Computed values

formula & symmetry & case & functional & remark & ionization potential [eV] & expt. \\
\hline
zincblende zinc monosulfide(110) surface & F$\bar{4}$3m & t$_{film}$ = 7.6 Å & PBE0@PBE & - & 7.3 & ionisation energy = 7.5 eV ((110) face, photoemission) \\
tetragonal YOI (yttrium oxide iodide) & P4/nmm & sheet, 3-layer-thick film & PBE+D3(BJ) & - & 6.2 & - \\
rhombohedral BiSbTe$_{3}$ & R$\bar{3}$m & sheet, layer number N = 1 & r2SCAN+D4 & doubtful & 5.3 & - \\
trigonal InGa$_{2}$P$_{3}$(11$\bar{2}$0) surface & P3m1 & t$_{film}$ = 7.9 Å & HSE06@PBE & - & 5.8 & - \\